Task: estimate the r2SCAN+D3(BJ) result for Ti3STe5 in P3m1 (+2% biaxial strain in the (0001) plane).
Answer: volume 26.4 Å³ per atom

Q: What does hybrid DFT (HSE06) give for Cu2HgSiS2TeSe in P1, no. 1 ((001) plane strained biaxially by -3%)?
A: The volume is 21.8 Å³ per atom.

Task: estimate the hybrid DFT (HSE06) result for UAl3 in Pm-3m (remark: not the ground state).
Answer: volume 19.9 Å³ per atom
In the lab, it shows a volume of 19.23 Å³/atom (diffraction).

Q: What does DFT (r2SCAN) give for Au5Pd in P4/mmm, no. 123?
A: The volume is 17.1 Å³ per atom.